Simulation summary

r²SCAN+D3(BJ) predicts that K2Na2GeO4 (space group C2/m, #12) has a theoretical band gap of 1.35 eV.
DD-RSH-CAM predicts that BeCdSe2 (space group I-42d, #122) has a theoretical band gap of 3.21 eV.
HSE12s gives Cs2Hg3Zr2S8 (space group P-1) a theoretical band gap of 3.12 eV.
PBEsol+DMFT predicts that FeScF6 (space group R-3, #148) has a theoretical band gap of 6.06 eV.
HSE06 gives Ge4C (space group R3m) (+2% biaxial strain in the (0001) plane) a theoretical band gap of 0.00 eV.
r2SCAN predicts that Ta3VGa4 (space group Cm) has a theoretical band gap of 0.00 eV.
r²SCAN+SOC predicts that CsCl-type AuMg (ε_biax = +1.5% in the (001) plane) has a theoretical band gap of 0.00 eV.
GW (G0W0@HSE06) predicts that Cu2CdSiSTe2Se (space group Cm, #8) has a theoretical band gap of 1.29 eV.
HSE03 predicts that PSeCl (space group P3m1, #156) (lattice fixed to that of AsSeCl) has a theoretical band gap of 1.21 eV.
HSE06 predicts that Ca4GaSn (space group P4/mmm, #123) has a theoretical band gap of 0.00 eV.
HSE06 predicts that PbMgBiH (space group P4/nmm) has a theoretical band gap of 0.00 eV.
r²SCAN+D3(BJ)-ATM+SOC predicts that CsCaP (space group P4/nmm, #129) (P = 4 GPa) has a theoretical band gap of 1.73 eV.
LDA predicts that Cu6Zn2N (space group Fm-3m, #225) has a theoretical band gap of 0.00 eV.
In experiments on unstrained PbHfO3 (perovskite, Pbam), the band gap is 3.4 eV (optical measurement). HSE06 predicts that lead hafnate (PbHfO3) (space group R3m, #160) (ε_biax = -0.75% in the (0001) plane) has a theoretical band gap of 4.16 eV.
HSE06 predicts that Cd4SSeTe2 (space group R3m, #160) ((0001) in-plane biaxial strain of +1%, no out-of-plane cell relaxation) has a theoretical band gap of 0.92 eV.
optB88-vdW predicts that strontium digallide (SrGa2) (space group P6/mmm, #191) (lattice fixed to that of LaGa2) has a theoretical band gap of 0.00 eV.